First-principles data

## ordered HgSe<sub>0.5</sub>Te<sub>0.5</sub>(11-20) slab (P3m1, no. 156), t<sub>film</sub> = 4.4 Å
HSEsol results
calculated energy gap: 2.27 eV

## WSiC<sub>2</sub> (P3m1, no. 156)
PET-OMat-S (machine-learned potential) results
average volume per atom: 11.7 Å³ per atom

## wurtzite ZnO(10-10) slab, t<sub>film</sub> = 14.2 Å
PBE+D3 results
ionization potential (IP): 5.84 eV
experiment: ionisation energy = 7.82 eV ((10-10) face)

## Cd (Fm-3m), (001) surface, 6.8 Å film
revPBE+D3(BJ) results
surface energy: 1.03 J/m^2
experiment: Cd (phase not stated): mean surface energy = 0.67 J/m² (573 K)

## LiZnP(110) slab (F-43m, no. 216), t<sub>film</sub> = 14.2 Å
PBE+D3(BJ) results
remark: doubtful: it includes the strain energy of another functional's geometry
surface energy: 0.94 J/m^2

## ordered Sn<sub>0.25</sub>Ge<sub>0.125</sub>Si<sub>0.625</sub> (Amm2, no. 38), neutral Sn antisite on the Ge site, 32 atoms per supercell
r2SCAN meta-GGA results
mean outward displacement of first-shell atoms from the defect site: 0.133 Å
largest host-atom relaxation distance: 0.141 Å

## TiSiO4 (Cmmm), (010) surface, 15.7 Å film
PBEsol+U results
surface energy: 1.22 J/m^2

## wurtzite CdTe (P63mc)
bond-order (force field) results
average volume per atom: 34.1 Å³ per atom
experiment: CdTe (F-43m): volume = 34.01 Å³/atom (diffraction)

## In2ScGaAl4O12 (P1)
SevenNet-0 (machine-learned potential) results
v<sub>t</sub> (polycrystal): 2.645 km s⁻¹
Debye temperature derived from elastic moduli: 394.4 K

## B2 AlPt(110) slab, t<sub>film</sub> = 13.0 Å
DFT (PBE) results
work function Φ: 4.66 eV

## YNi2B2C (I4/mmm), (100) surface, 3.5 Å film
DFT (PBE) results
avg. NN distance r<sub>NN</sub>: 1.808 Å
slab thickness d between the centres of the outermost atoms: 1.924 Å
closest atom–atom distance: 1.470 Å

## SnSi<sub>3</sub>CGe<sub>3</sub> (P1, no. 1), neutral C antisite on the Ge site (site 2 of 3), 32 atoms per supercell
DFT (PBE) results
mean outward displacement of first-shell atoms from the defect site: -0.351 Å
largest host-atom relaxation distance: 0.399 Å